compound, space group, system, functional, result, observed
LiFeTiO4, C2, -, GGA-PBE, lattice constant a 5.516 Å; lattice constant b 9.508 Å; lattice constant c 3.841 Å; density 4.011 g/cm³; mean distance to the nearest neighbour 1.968 Å; β of the conventional cell 134.1 °, -
Eu3Ru2Ge3, No. 63, -, PBE+U, lattice constant a 4.451 Å; lattice constant b 11.29 Å; lattice constant c 14.54 Å, -
InScAsI, No. 187, P = 3 GPa, rev-vdW-DF2, lattice constant a 3.877 Å; lattice constant c 17.41 Å; density 5.299 g/cm³; mean distance to the nearest neighbour 2.719 Å; shortest distance from I to its first shell of neighbours 3.002 Å; longest distance from I to its first shell of neighbours 3.002 Å, -
WMo, No. 38, "ε_[010] = +0.75%, uniaxial", GGA-PBEsol, lattice constant a 4.436 Å; lattice constant b 3.165 Å; lattice constant c 13.30 Å; density 14.93 g/cm³; mean distance to the nearest neighbour 2.720 Å; shortest distance from W to its first shell of neighbours 2.718 Å, -
beta-Zr, -, P = 1 GPa, r²SCAN, lattice constant a 3.566 Å; density 6.679 g/cm³; mean distance to the nearest neighbour 3.089 Å; shortest distance from Zr to its first shell of neighbours 3.089 Å; longest distance from Zr to its first shell of neighbours 3.089 Å; change in volume -1.101 %, "Zr (β (bcc), Im-3m) at ambient pressure: a = 3.62 Å (high-temperature phase); Zr (β, bcc, Im-3m) at ambient pressure: density 6.44 g/cm³ (high-temperature phase)"
α-NiS, No. 194, -, GGA-PBEsol, lattice constant a 3.406 Å; lattice constant c 5.079 Å; density 5.906 g/cm³; mean distance to the nearest neighbour 2.341 Å, "a = 9.62 Å (β, hexagonal), density 5.5 g/cm³ (NiAs type)"
CdTe, -, "ε_[111] = +1.2%, uniaxial", r²SCAN, lattice constant a 6.570 Å; density 5.623 g/cm³; mean distance to the nearest neighbour 2.843 Å; shortest distance from Te to its first shell of neighbours 2.843 Å; longest distance from Te to its first shell of neighbours 2.851 Å; mean transverse strain -0.343 %, "unstrained CdTe (cubic, F-43m): density 5.85 g/cm³; unstrained CdTe (zincblende, F-43m): a = 6.48 Å (300 K)"
Zn2SSe, P-4m2, +0.75% biaxial strain in the (001) plane, r²SCAN, lattice constant a 3.934 Å; lattice constant c 5.482 Å; density 4.733 g/cm³; mean distance to the nearest neighbour 2.377 Å; shortest distance from Se to its first shell of neighbours 2.439 Å; longest distance from Se to its first shell of neighbours 2.439 Å, -
ZnSiN2, No. 187, P = 3 GPa, r2SCAN+D3(BJ), lattice constant a 3.109 Å; lattice constant c 5.309 Å; density 4.539 g/cm³; mean distance to the nearest neighbour 1.795 Å; shortest distance from N to its first shell of neighbours 1.795 Å; longest distance from N to its first shell of neighbours 1.795 Å, -
Ba3HfTi2O9, Pmm2, -, GGA-PBE, lattice constant a 4.094 Å; lattice constant b 12.16 Å; lattice constant c 4.201 Å; density 6.592 g/cm³; mean distance to the nearest neighbour 2.134 Å, -
beta-Sn3N4, P63/m, -2% uniaxial strain along [0001], GGA-PBEsol, lattice constant a 8.880 Å; lattice constant c 3.366 Å; density 5.954 g/cm³; mean distance to the nearest neighbour 2.024 Å; shortest distance from Sn to its first shell of neighbours 2.024 Å; longest distance from Sn to its first shell of neighbours 2.060 Å, "unstrained Sn3N4 (γ, spinel, Fd-3m): density 7.42 g/cm³"
ZrTi3Si3Ge, Pm, -1.5% biaxial strain in the (001) plane, GGA-PBE, lattice constant a 5.052 Å; lattice constant b 3.660 Å; lattice constant c 6.810 Å; density 5.166 g/cm³; mean distance to the nearest neighbour 2.521 Å; shortest distance from Ge to its first shell of neighbours 2.494 Å, -
CdHgSe2, No. 156, "ε_[1-100] = -1.2%, uniaxial", GGA-PBE, lattice constant a 4.380 Å; lattice constant c 7.219 Å; density 6.461 g/cm³; mean distance to the nearest neighbour 2.692 Å; shortest distance from Hg to its first shell of neighbours 2.702 Å; longest distance from Hg to its first shell of neighbours 2.715 Å, -
CaCO3, No. 62, "ε_[001] = -2%, uniaxial", GGA-PBE, lattice constant a 6.728 Å; lattice constant b 8.570 Å; lattice constant c 4.452 Å; density 2.590 g/cm³; mean distance to the nearest neighbour 1.514 Å; shortest distance from Ca to its first shell of neighbours 2.380 Å, "CaCO3 (Pnma): a = 5.742, b = 4.961, c = 7.97 Å (diffraction, on the paper's own axes); unstrained CaCO3 (aragonite, Pnma): density 2.94 g/cm³ (298 K)"
CaFeSi2O6 hedenbergite, -, biaxially strained by +1% in the (100) plane, GGA-PBEsol, lattice constant a 9.887 Å; lattice constant b 8.923 Å; lattice constant c 5.231 Å; density 3.687 g/cm³; mean distance to the nearest neighbour 1.740 Å; shortest distance from O to its first shell of neighbours 1.601 Å, "CaFeSi2O6 (C2/c): a = 9.845, b = 9.029, c = 5.245 Å (single crystal, 298 K, single-crystal X-ray diffraction, on the paper's own axes); unstrained CaFeSi2O6 (hedenbergite, C2/c): density 3.632 g/cm³ (X-ray density)"
zircon-type LaVO4, -, -, r²SCAN, lattice constant a 7.462 Å; lattice constant c 6.550 Å; density 4.623 g/cm³; mean distance to the nearest neighbour 1.841 Å; shortest distance from La to its first shell of neighbours 2.468 Å; longest distance from La to its first shell of neighbours 2.554 Å, "a = 7.457, c = 6.548 Å (powder)"